First-principles data

YHfC2 in #166 by r2SCAN+SOC → volume 14.2 Å³ per atom
Mg3CdF8 in #12 by WC → volume 12.2 Å³ per atom
Pb2TiTaO6 in P4/mmm by vdW-DF-cx → volume 12.8 Å³ per atom
CaMg14Nb in #187 by rev-vdW-DF2 (remark: doubtful: it includes the strain energy of another functional's geometry) → formation energy 0.09 eV per atom
1T-TiS2, under biaxial strain of +2% in the (0001) plane, other dimensions fixed by GFN1-xTB (tight binding) (remark: doubtful: it relaxed to a cell whose proportions differ from the given one's by over 8%; without LO-TO splitting) → highest zone-center phonon frequency 302 cm⁻¹
cubic SrTiO3 in Pm-3m, +1.6% biaxial strain in the (110) plane by PBE0 → calculated smallest direct gap 4.275 eV [experimental value: unstrained SrTiO3 (cubic perovskite, Pm-3m): smallest direct gap = 3.77 eV (single crystal, 300 K, spectroscopic ellipsometry)]
Sr2GaSbO6 in #124 by PBEsol (remark: doubtful) → hole mass (harmonic mean over directions) 1.484 m_e
ZrTiCu2 in Amm2, +1.6% biaxial strain in the (100) plane by EAM (force field) (remark: doubtful: it relaxed to a cell whose proportions differ from the given one's by over 8%) → energy relative to the unstrained cell 4.111 meV/atom, mean in-plane stress, positive in tension 2.556 GPa
SrAgMnAs2 in #119 by PET-OMat-S (machine-learned potential) → formation energy -0.48 eV per atom
CoPt in #221 by PBE → net magnetic moment 1.16 μB per atom [experimental value: CoPt (tetragonal, P4/mmm): saturation moment per atom = 1.18 μB]
MgZnO2 in #166, +1.6% (0001) biaxial strain by PBEsol → volume 9.8 Å³ per atom
Cu2TlSe2 in #139, ε_[100] = +3%, uniaxial by r²SCAN → density of states within about 0.2 eV of the Fermi level 0.509 states/eV per atom, energy relative to the unstrained cell 3.605 meV/atom, uniaxial stress, positive in tension 1.838 GPa